Calculated properties

According to GFN1-xTB (tight binding), Ga5AlN6 (Cm) (+2.4% biaxial strain in the (010) plane) has a strain energy of 8.779 meV atom⁻¹ and a mean in-plane stress σ_∥ (positive = tensile) of 4.414 GPa. At the LDA level, trigonal ordered ReS₁.₂₅Se₀.₂₅Te₀.₅ (#156) (at a pressure of 2 GPa) shows a density of states within about 0.4 eV of the Fermi energy of 0.665 states/eV per atom. At the r2SCAN level, cubic SnAuZnLi (#216) shows an average volume per atom of 17.4 Å^3/atom. At the PET-OMAD-S (machine-learned potential) level, Hg2Cd2S3Se (P3m1) (remark: without LO-TO splitting) shows a maximum zone-center phonon frequency (no LO-TO splitting) of 280 cm^-1. According to LDA, cubic Ru₂Gd (#227) (-2.4% (001) biaxial strain) has an average volume per atom of 16.9 Å^3/atom. According to PBEsol, monoclinic VTaO₅ (#10) (at a pressure of 5 GPa) has a m_e* of 0.82 m_0. According to PBE, θ-Ga₂Cu (+0.5% strain applied along the [110] axis) has a density of states within about 0.2 eV of the Fermi energy of 0.272 states/eV per atom, an average Fermi velocity of 10.96 10⁵ m/s, a strain energy of 0.140 meV atom⁻¹ and a stress along the uniaxial loading direction (positive for tension) of 0.567 GPa. At the LAK level, B2 LuAu (Pm-3m) (+2% biaxial strain in the (001) plane) (remark: doubtful) shows a strain energy of 4.502 meV atom⁻¹. At the PBE level, hexagonal BiInCo₄ (#187) shows an average volume per atom of 14.8 Å^3/atom. According to GFN1-xTB (tight binding), wurtzite Si₀.₅Ge₀.₅ (#186) has a wavenumber of the lowest-lying optical phonon at the Brillouin zone centre (negative if imaginary) of 62.10 cm^-1. At the PBE level, CdZn5O6 (Pmm2) shows a cell parameter a of 3.320 Å, a b-axis length of 10.05 Å, a cell length c of 4.698 Å, a mass density of 5.669 g/cm^3, a nearest-neighbor distance averaged over all atoms of 2.020 Å and a shortest Zn–neighbor distance in the first coordination shell of 1.994 Å. At the PBE level, tetragonal ordered PbZr₀.₅Ti₀.₅O₃ (#99) (+1.5% strain applied along the [110] axis) shows a cell parameter a of 5.708 Å, a cell length c of 4.384 Å, a mass density of 7.551 g/cm^3, a nearest-neighbor distance averaged over all atoms of 2.048 Å, a shortest Zr–neighbor distance in the first coordination shell of 1.973 Å and a longest Zr bond length in the first coordination shell of 2.126 Å. According to PBE, LaGaO3 (Imma) (-0.75% uniaxial strain along [001]) has a m_h* (harmonic average over directions) of 1.504 m_0, a strain energy of 0.560 meV atom⁻¹ and a stress along the uniaxial loading direction (positive for tension) of -1.810 GPa. At the SevenNet-0 (machine-learned potential) level, trigonal ZrCe₂Se₆ (#164) (remark: doubtful: it relaxed to a cell whose proportions differ from the given one's by over 8%) shows an average volume per atom of 26.4 Å^3/atom. At the PBE+U level, rhombohedral Mn₃ZnO₇ (#148) shows a cell parameter a of 7.696 Å and a cell length c of 14.53 Å. As measured, it has a = 7.55, c = 14.22 Å (X-ray diffraction). At the PBEsol level, a sheet of MoReS2Se2 (+0.8% biaxial strain in its plane) shows a density of states within about 0.2 eV of the Fermi energy of 0.563 states/eV per atom. According to LDA, rhombohedral ordered Sc₀.₅Al₀.₅N (#166) has a calculated VBM–CBM gap of 0.65 eV. According to MACE-MPA-0 (machine-learned potential), γ-TiCu (P4/nmm) has an average volume per atom of 14.4 Å^3/atom. When TiCu (P4/nmm) is measured, the volume is 14.22 Å³/atom (diffraction). According to PBEsol, cubic MnCu₃KS₄ (#215) has an average volume per atom of 20.2 Å^3/atom. According to r2SCAN, M'-yttrium orthotantalate has a mass density of 7.506 g/cm^3, a nearest-neighbor distance averaged over all atoms of 1.979 Å, a cell parameter a of 5.121 Å, a b-axis length of 5.466 Å, a cell length c of 5.311 Å and a conventional unit cell angle β of 96.45 deg. Experimentally, it has a = 5.109, c = 5.296 Å (powder, synchrotron X-ray diffraction, on the paper's own axes). Experimentally, YTaO4 (M' monoclinic, P2/c) has a density of 7.55 g/cm³ (lightly doped phosphor). According to PBEsol, monoclinic ordered Sn₀.₅Si₀.₅O₂ (#4) has an average volume per atom of 17.5 Å^3/atom. According to PET-OMat-S (machine-learned potential), Co5Ni3SiGe3 (P3m1) has a wavenumber of the lowest-lying optical phonon at the Brillouin zone centre (negative if imaginary) of 66.84 cm^-1. According to PBEsol, monoclinic ordered Sn₀.₂₅Si₁.₂₅Ge₀.₅C (#8) (+2.25% (010) biaxial strain) has a density of states within about 0.4 eV of the Fermi energy of 0.157 states/eV per atom, a strain energy of 12.47 meV atom⁻¹ and a mean in-plane stress σ_∥ (positive = tensile) of 6.397 GPa. According to PBEsol, tetragonal SnTiBa₂O₆ (#123) has an average volume per atom of 13.3 Å^3/atom.